{"compound": "Zn2SeTe", "space_group": "R3m", "method": "DFT-PBE", "compression modulus [GPa]": 49}
{"compound": "orthorhombic Al2CoNi2Ta", "space_group": "Amm2", "method": "MACE-MPA-0 (machine-learned potential)", "remark": "doubtful: it relaxed to a cell whose proportions differ from the given one's by over 8%", "compression modulus [GPa]": 183}
{"compound": "YCd4AsO4", "space_group": "P4/mmm", "method": "SevenNet-l3i5 (machine-learned potential)", "compression modulus [GPa]": 81}
{"compound": "tetragonal BaBi4CaPd4", "space_group": "I4/mmm", "method": "PET-OMAD-S (machine-learned potential)", "compression modulus [GPa]": 59}
{"compound": "orthorhombic ordered AlP0.25As0.75", "space_group": "Amm2", "method": "DFT (LDA)", "compression modulus [GPa]": 78}
{"compound": "GeSnO2", "space_group": "P4mm", "method": "rev-vdW-DF2", "compression modulus [GPa]": 44}
{"compound": "LiAlO2", "space_group": "P41212", "method": "DFT-r2SCAN", "compression modulus [GPa]": 101}
{"compound": "rhombohedral Hg4S2Te3Zn", "space_group": "R3m", "method": "Stillinger-Weber (force field)", "compression modulus [GPa]": 51}
{"compound": "rhombohedral Mo4TaTiW2", "space_group": "R-3m", "method": "EAM (force field)", "compression modulus [GPa]": 247}
{"compound": "hexagonal WO3", "space_group": "P6/mmm", "method": "DFT-PBE", "compression modulus [GPa]": 178, "measured": "WO3 (P21/c): bulk modulus = 27 GPa"}
{"compound": "tetragonal AlIn2Lu", "space_group": "P4/mmm", "system": "in the LuIn2Ga lattice", "method": "DFT-PBEsol", "compression modulus [GPa]": 70}
{"compound": "cubic germanium telluride", "method": "PET-MAD-S 1.6 (machine-learned potential)", "compression modulus [GPa]": 49, "measured": "GeTe (R3m): bulk modulus = 36.7 GPa (resonant ultrasound spectroscopy at room temperature)"}